DFT results

We ran r2SCAN on Li7TiSi (P3m1) (remark: the magnetic order is undecided) and found that its maximum local magnetic moment is 1.33 μ_B, its net magnetization is 0.14 T, its magnitude of the spin polarization at the Fermi level is 26 % and its ferromagnetic stabilization energy relative to the lowest competing magnetic order is 2 meV per magnetic atom. Experimentally, MnPtSb (F-43m) has an ordered moment of 4.02 μB (for Mn, XMCD sum rules) and a saturation magnetisation of 0.691 T (bulk value, approximate). We ran PBE on MnPtSb (F-43m) and found that its maximum local magnetic moment is 3.87 μ_B, its net magnetization is 0.78 T, its magnitude of the spin polarization at the Fermi level is 63 % and its ferromagnetic stabilization energy relative to the lowest competing magnetic order is 140 meV per magnetic atom. When BaMoCoAs2 (I-4m2) is calculated with r2SCAN, the maximum local magnetic moment is 1.54 μ_B, the net magnetization is 0.00 T, the magnitude of the spin polarization at the Fermi level is 0.0 % and the ferromagnetic stabilization energy relative to the lowest competing magnetic order is -25 meV per magnetic atom. We ran r2SCAN+rVV10 on InCr<sub>3</sub>S<sub>6</sub> (C2/m, No. 12) and found that its maximum local magnetic moment is 2.79 μ_B, its net magnetization is 0.00 T and its ferromagnetic stabilization energy relative to the lowest competing magnetic order is -4.5 meV per magnetic atom. When ThCoB<sub>4</sub> (Cmmm, No. 65) is calculated with r2SCAN, the maximum local magnetic moment is 1.40 μ_B, the net magnetization is 0.00 T, the magnitude of the spin polarization at the Fermi level is 0.0 % and the ferromagnetic stabilization energy relative to the lowest competing magnetic order is -45 meV per magnetic atom. We ran r2SCAN on Li<sub>8</sub>BaAl (R-3m, No. 166) and found that its maximum local magnetic moment is 0.19 μ_B, its net magnetization is 0.00 T, its magnitude of the spin polarization at the Fermi level is 0.0 % and its ferromagnetic stabilization energy relative to the lowest competing magnetic order is -28.6 meV per magnetic atom. In the lab, NiI2 (R-3m) shows an ordered moment of 1.6 μB (for Ni, at 4.2 K). We ran r2SCAN+rVV10 on CdCl2-type NiI2 (R-3m) and found that its maximum local magnetic moment is 1.40 μ_B, its net magnetization is 0.00 T and its ferromagnetic stabilization energy relative to the lowest competing magnetic order is -11 meV per magnetic atom. We ran r2SCAN on ScCo<sub>3</sub>B<sub>2</sub> (P6/mmm, No. 191) and found that its maximum local magnetic moment is 0.54 μ_B, its net magnetization is 0.05 T and its magnitude of the spin polarization at the Fermi level is 3 %. When Sm6Mn3Sb4O6 (Immm) is calculated with r2SCAN (remark: 4f moments left out), the maximum local magnetic moment is 3.97 μ_B, the net magnetization is 0.00 T, the magnitude of the spin polarization at the Fermi level is 0.0 % and the ferromagnetic stabilization energy relative to the lowest competing magnetic order is -336 meV per magnetic atom. We ran r2SCAN+rVV10 on TaNbS<sub>4</sub> (P-6m2, No. 187) (remark: the magnetic order is undecided) and found that its maximum local magnetic moment is 0.44 μ_B and its magnitude of the spin polarization at the Fermi level is 59 %. We ran r2SCAN on FeRhBe<sub>2</sub> (Fm-3m, No. 225) and found that its maximum local magnetic moment is 2.59 μ_B and its magnitude of the spin polarization at the Fermi level is 0.0 %. When Mn<sub>2</sub>AuH (I-4m2, No. 119) is calculated with r2SCAN, the maximum local magnetic moment is 3.22 μ_B, the net magnetization is 0.00 T, the magnitude of the spin polarization at the Fermi level is 0.0 % and the ferromagnetic stabilization energy relative to the lowest competing magnetic order is -30 meV per magnetic atom. In experiments on CsVI3 (CsNiCl3 type, P63/mmc), the ordered moment is 1.6 μB (for V, extrapolated to 0 K). We ran r2SCAN+rVV10 on CsVI<sub>3</sub> (Pm-3m, No. 221) and found that its maximum local magnetic moment is 2.69 μ_B, its net magnetization is 0.00 T and its ferromagnetic stabilization energy relative to the lowest competing magnetic order is -39 meV per magnetic atom. We ran r2SCAN on ScHfNiRh<sub>5</sub> (P4/mmm, No. 123) (remark: the magnetic order is undecided) and found that its maximum local magnetic moment is 0.23 μ_B, its net magnetization is 0.03 T, its magnitude of the spin polarization at the Fermi level is 1 % and its ferromagnetic stabilization energy relative to the lowest competing magnetic order is 1.8 meV per magnetic atom. When MnPu<sub>2</sub>N<sub>3</sub> (Immm, No. 71) is calculated with r2SCAN, the maximum local magnetic moment is 3.99 μ_B, the net magnetization is 0.88 T, the magnitude of the spin polarization at the Fermi level is 94 % and the ferromagnetic stabilization energy relative to the lowest competing magnetic order is -107 meV per magnetic atom. When CuNi<sub>2</sub>FeO<sub>4</sub> (Cmmm, No. 65) is calculated with r2SCAN+U, the maximum local magnetic moment is 3.94 μ_B, the net magnetization is 0.15 T and the magnitude of the spin polarization at the Fermi level is 48 %. We ran r2SCAN on TaMn2B4 (Immm) and found that its maximum local magnetic moment is 2.35 μ_B, its net magnetization is 0.88 T, its magnitude of the spin polarization at the Fermi level is 20 % and its ferromagnetic stabilization energy relative to the lowest competing magnetic order is 61 meV per magnetic atom. When ScRh6Ir2 (Immm) is calculated with r2SCAN (remark: the magnetic order is undecided), the maximum local magnetic moment is 0.19 μ_B, the net magnetization is 0.10 T, the magnitude of the spin polarization at the Fermi level is 11 % and the ferromagnetic stabilization energy relative to the lowest competing magnetic order is 1.8 meV per magnetic atom. We ran r2SCAN on Ni<sub>4</sub>P<sub>5</sub>S<sub>3</sub> (R3, No. 146) and found that its maximum local magnetic moment is 0.55 μ_B, its net magnetization is 0.11 T, its magnitude of the spin polarization at the Fermi level is 31 % and its ferromagnetic stabilization energy relative to the lowest competing magnetic order is 7 meV per magnetic atom. We ran r2SCAN+rVV10 on TlCrSe2 (R-3m) and found that its maximum local magnetic moment is 2.99 μ_B, its net magnetization is 0.38 T, its magnitude of the spin polarization at the Fermi level is 78 % and its ferromagnetic stabilization energy relative to the lowest competing magnetic order is 6 meV per magnetic atom. We ran r2SCAN on HfZr<sub>2</sub>Ga<sub>2</sub> (P4/mbm, No. 127) (remark: the magnetic order is undecided) and found that its maximum local magnetic moment is 0.26 μ_B, its net magnetization is 0.13 T, its magnitude of the spin polarization at the Fermi level is 20 % and its ferromagnetic stabilization energy relative to the lowest competing magnetic order is 2 meV per magnetic atom. When BaRh2 (Fd-3m) is calculated with r2SCAN+rVV10, the maximum local magnetic moment is 0.28 μ_B, the net magnetization is 0.10 T, the magnitude of the spin polarization at the Fermi level is 34 % and the ferromagnetic stabilization energy relative to the lowest competing magnetic order is 9 meV per magnetic atom. When CrSeI (F-43m, No. 216) is calculated with r2SCAN+rVV10, the maximum local magnetic moment is 2.98 μ_B, the net magnetization is 0.43 T and the ferromagnetic stabilization energy relative to the lowest competing magnetic order is 3.3 meV per magnetic atom. When trirutile-type LiV<sub>2</sub>F<sub>6</sub> is calculated with r2SCAN+U, the maximum local magnetic moment is 1.92 μ_B, the net magnetization is 0.58 T, the magnitude of the spin polarization at the Fermi level is 100 % and the ferromagnetic stabilization energy relative to the lowest competing magnetic order is 13 meV per magnetic atom. We ran r2SCAN+rVV10 on La3Si3F2 (Cmcm) (remark: the magnetic order is undecided) and found that its maximum local magnetic moment is 0.22 μ_B, its net magnetization is 0.05 T, its magnitude of the spin polarization at the Fermi level is 4 % and its ferromagnetic stabilization energy relative to the lowest competing magnetic order is 0.0 meV per magnetic atom. When Ta<sub>6</sub>AuIn (Pm-3, No. 200) is calculated with r2SCAN (remark: the magnetic order is undecided), the maximum local magnetic moment is 0.13 μ_B, the net magnetization is 0.12 T, the magnitude of the spin polarization at the Fermi level is 6 % and the ferromagnetic stabilization energy relative to the lowest competing magnetic order is 2 meV per magnetic atom. We ran r2SCAN+rVV10 on Zn<sub>3</sub>F<sub>7</sub> (I-4m2, No. 119) and found that its maximum local magnetic moment is 0.14 μ_B, its net magnetization is 0.07 T, its magnitude of the spin polarization at the Fermi level is 39 % and its ferromagnetic stabilization energy relative to the lowest competing magnetic order is 10 meV per magnetic atom. We ran r2SCAN+U on Li<sub>3</sub>Co<sub>5</sub>O<sub>10</sub> (C2/m, No. 12) and found that its maximum local magnetic moment is 1.02 μ_B, its net magnetization is 0.00 T and its ferromagnetic stabilization energy relative to the lowest competing magnetic order is -14 meV per magnetic atom. We ran r2SCAN on AgCrGeS<sub>4</sub> (C2/m, No. 12) and found that its maximum local magnetic moment is 2.79 μ_B, its net magnetization is 0.00 T and its ferromagnetic stabilization energy relative to the lowest competing magnetic order is -5 meV per magnetic atom. We ran r2SCAN on MgMnS<sub>4</sub> (P2<sub>1</sub>/c, No. 14) and found that its maximum local magnetic moment is 4.31 μ_B, its net magnetization is 0.00 T and its ferromagnetic stabilization energy relative to the lowest competing magnetic order is -61 meV per magnetic atom. When KIrO3 (Pm-3m) is calculated with r2SCAN, the maximum local magnetic moment is 0.77 μ_B, the net magnetization is 0.37 T, the magnitude of the spin polarization at the Fermi level is 3 % and the ferromagnetic stabilization energy relative to the lowest competing magnetic order is 51 meV per magnetic atom. We ran r2SCAN on La3Yb (I4/mmm) and found that its maximum local magnetic moment is 0.30 μ_B, its net magnetization is 0.00 T, its magnitude of the spin polarization at the Fermi level is 0.0 % and its ferromagnetic stabilization energy relative to the lowest competing magnetic order is -4 meV per magnetic atom.